Calculated properties

With GGA-PBE, we obtain for Sn8AuPd (No. 21) (remark: doubtful) a DOS near EF (about ±0.2 eV) of 0.415 states/eV per atom.

Calculations on SrCu3Cr4O12 (Im-3) with PBE+U yield an a of 7.422 Å.

With MACE-MPA-0 (machine-learned potential), we obtain for SrMnO3 (Pm-3m) (remark: not the ground state) a total energy with respect to the C2221 structure of 40.87 meV per atom.

With GGA-PBEsol, we obtain for ZrHfO4 (No. 115) a wavenumber of the lowest-lying optical phonon at the Brillouin zone centre (negative if imaginary) of 98.33 cm-1.

Calculations on Al6N5As (R32) with r2SCAN+rVV10 yield a hole effective mass (harmonic mean over directions) of 0.369 m0.

With GGA-PBEsol, we obtain for NiCoHfSi2 (No. 119) a DOS near EF (about ±0.2 eV) of 0.749 states/eV per atom.

With SevenNet-0 (machine-learned potential), we obtain for NiCoNa2O4 (No. 164) a wavenumber of the lowest-lying optical phonon at the Brillouin zone centre (negative if imaginary) of -54.76 cm-1.

With SCAN, we obtain for InY3N4 (No. 139) a computed band gap of 1.32 eV.

With r²SCAN, we obtain for Ga5InN6 (No. 8) (+1% axial strain in the [001] direction) a hole effective mass (harmonic mean over directions) of 0.457 m0, an energy relative to the unstrained structure of 1.142 meV per atom and a σ_uniaxial (tensile > 0) of 3.183 GPa.

With rVV10, we obtain for In2Ge2O5 (P-3m1) a formation energy of -1.22 eV/atom.

Calculations on a sheet of GeS with GGA-PBE (remark: doubtful: it relaxed to a cell whose proportions differ from the given one's by over 8%) yield an EA of 3.34 eV.

Calculations on CdZnS2 (P3m1) with GW (G₀W₀@PBE) yield a computed minimum vertical band gap of 2.107 eV.

As measured, unstrained RhTe2 (pyrite, Pa-3) has a density of 8.84 g/cm³ (polycrystal). Calculations on RhTe2 (No. 58) (+1% axial strain in the [010] direction) with GGA-PBEsol yield an a of 5.369 Å, a b-axis length of 6.465 Å, a length of lattice vector c of 4.064 Å, a calculated density of 8.429 g/cm^3, a mean nearest-neighbour distance of 2.651 Å and a shortest bond length from Te to its first coordination sphere of 2.651 Å.

Calculations on Nb2CN (No. 59) (-1% axial strain in the [001] direction) with PW91 yield a DOS near EF (about ±0.2 eV) of 0.414 states/eV per atom.

With PET-MAD-S 1.6 (machine-learned potential), we obtain for TaNb2TiC4 (No. 10) (+1.2% axial strain in the [010] direction) a wavenumber of the lowest-lying optical phonon at the Brillouin zone centre (negative if imaginary) of 102.3 cm-1.

Calculations on Cd6MnO8 (Fm-3m) with PBE+U yield a volume per atom of 13.9 Å³/atom.

With GGA-PBE, we obtain for orthorhombic SnAg3 (biaxially strained by +3% in the (010) plane) (remark: doubtful) an energy relative to the unstrained structure of 13.30 meV per atom.

Calculations on Ta2AgLaO7 (No. 119) (-1% axial strain in the [110] direction) with GGA-PBEsol yield an a of 3.867 Å, a length of lattice vector c of 21.28 Å, a calculated density of 7.525 g/cm^3, a mean nearest-neighbour distance of 2.030 Å, a shortest bond length from Ag to its first coordination sphere of 2.314 Å and a longest Ag bond length in the first coordination shell of 2.314 Å.

When SnAuLi2 (F-43m) at ambient pressure is measured, the volume is 16.68 Å³/atom (diffraction). Calculations on SnAuLi2 (No. 216) (5 GPa) with PET-OMAD-S (machine-learned potential) yield a volume per atom of 15.5 Å³/atom.

Calculations on MoW2NbSi8 (No. 65) (biaxially strained by -3% in the (100) plane) with PET-OMat-S (machine-learned potential) yield a volume per atom of 13.2 Å³/atom.

With r2SCAN+rVV10, we obtain for ZrPbO3 (No. 87) a computed band gap of 2.65 eV.

With DFT-LDA, we obtain for ZrGeO4 (No. 119) an elastic modulus C33 of 271.9 GPa, an elastic modulus C44 of 38.89 GPa, an isotropic Poisson ratio (VRH) of 0.366, a longitudinal wave velocity of the polycrystalline aggregate of 7.181 km s⁻¹, an aggregate shear-wave velocity VS of 3.300 km s⁻¹ and a θD^el of 481.4 K.

With MACE-MPA-0 (machine-learned potential), we obtain for CuSc (No. 221) (same cell size and shape as ScAg) a longitudinal wave velocity of the polycrystalline aggregate of 4.411 km s⁻¹, an aggregate shear-wave velocity VS of 2.665 km s⁻¹ and a θD^el of 320.7 K.

With PBEsol0, we obtain for Cu10HfSr (No. 191) a computed band gap of 0.00 eV.

With GGA-PBEsol, we obtain for Pb2P2O7 (P21/c) (+4.5% biaxial strain in the (001) plane, other dimensions held) a hole effective mass (harmonic mean over directions) of 1.253 m0, an energy relative to the unstrained structure of 10.28 meV per atom and an average in-plane stress (σxx + σyy)/2 (tensile > 0) of 2.331 GPa.

With SevenNet-l3i5+D3(BJ) (machine-learned potential), we obtain for ZrHfPb2O6 (No. 99) a wavenumber of the lowest-lying optical phonon at the Brillouin zone centre (negative if imaginary) of -58.65 cm-1.

Calculations on In2SeS (Pnma) with r2SCAN+D3(BJ) yield a calculated density of 5.015 g/cm^3, a mean nearest-neighbour distance of 2.556 Å, an a of 16.75 Å, a b-axis length of 3.944 Å and a length of lattice vector c of 6.829 Å.

With GGA-PBEsol, we obtain for ZnMgGe2O6 (No. 146) (+1.2% axial strain in the [11-20] direction) a volume per atom of 9.9 Å³/atom.

Calculations on beta-MgCl2 (P-3m1) (+1.5% biaxial strain in the (0001) plane) with rVV10 yield a wavenumber of the lowest-lying optical phonon at the Brillouin zone centre (negative if imaginary) of 152.5 cm-1.

Calculations on Sc4InN5 (No. 166) with GGA-PBE yield a wavenumber of the lowest-lying optical phonon at the Brillouin zone centre (negative if imaginary) of 94.70 cm-1, a direction-averaged optical dielectric constant of 10.26 and a n∞ (orientational average) of 3.202.

Calculations on FeCuBr4 (No. 65) with GGA-PBE yield a volume per atom of 26.5 Å³/atom.

Calculations on AlIn2Sb3 (No. 119) (same cell size and shape as Ga2AlSb3) with HSE06@PBE yield a computed minimum vertical band gap of 1.564 eV.